Computed values

Crystal, Symmetry, System, Method, Remark, Result, expt.
Na2BrCl, P4/mmm, -, HSE06@PBE, -, calculated largest gap near EF 5.773 eV; calculated energy gap between occupied and unoccupied states 5.773 eV, -
Hf2 S6 Sn1, No. 164, "neutral sulfur-site vacancy (site 1 of 3), 36 atoms per supercell", PBE+D3(BJ), "doubtful: the moment doesn't fit the electron count, so bands are partly filled on this k-mesh", calculated largest gap near EF 0.539 eV; calculated energy gap between occupied and unoccupied states 0.000 eV, -
Ga2Al3P5, Cm, "neutral P vacancy (site 4 of 5), 30-atom cell", DFT (r2SCAN), -, calculated largest gap near EF 1.181 eV; calculated energy gap between occupied and unoccupied states 0.116 eV, -
Cd1 Mg2 O5 Zn2, No. 8, "neutral cadmium-on-zinc antisite defect (site 1 of 2), 30 atoms per supercell", DFT (PBEsol), doubtful: it relaxed to a cell whose proportions differ from the given one's by over 8%, calculated largest gap near EF 0.579 eV; calculated energy gap between occupied and unoccupied states 0.579 eV, -
RbNiCl3, P63/mmc, "neutral Cl vacancy, 30-atom cell", DFT (PBEsol), not the ground state; doubtful, calculated largest gap near EF 0.256 eV, -
Ge2Si3, R3m, -, GFN1-xTB (tight binding), -, calculated largest gap near EF 0.345 eV; calculated energy gap between occupied and unoccupied states 0.345 eV, -
ordered ZnS0.8Se0.2, No. 82, "gallium substituting for zinc (next to 4 S), 1/15 substitution", DFT (PBE), -, calculated largest gap near EF 1.408 eV; calculated energy gap between occupied and unoccupied states 0.000 eV, -
Al1 B1 N2, No. 8, "neutral aluminum-site vacancy (5-fold site), biaxially strained by -0.5% in the (001) plane (ordered-cell indices), supercell of 32 atoms", HSE06@PBE, -, calculated largest gap near EF 2.147 eV; calculated energy gap between occupied and unoccupied states 1.587 eV; M_tot per cell 1 μB; largest on-site spin moment 0.273 μB, -
Al1 In1 Li2 S4, No. 82, "neutral indium-on-aluminum antisite defect, 32 atoms per supercell", r²SCAN+D3(BJ), -, calculated largest gap near EF 3.325 eV; calculated energy gap between occupied and unoccupied states 3.325 eV, -
S4 Sn1 Ti1, No. 164, -, HSEsol, -, calculated largest gap near EF 1.132 eV; calculated energy gap between occupied and unoccupied states 1.132 eV, -
chalcopyrite zinc germanium phosphide, -, -, hybrid DFT (HSE06), -, calculated largest gap near EF 1.903 eV; calculated energy gap between occupied and unoccupied states 1.903 eV, "band gap 2.0 eV (single crystal, absorption edge and electroreflectance)"
Al1 In2 N4 Sc1, No. 12, "neutral scandium-site vacancy, 32 atoms per supercell", DFT (PBEsol), "doubtful: the moment doesn't fit the electron count, so bands are partly filled on this k-mesh", calculated largest gap near EF 1.569 eV; calculated energy gap between occupied and unoccupied states 0.000 eV, -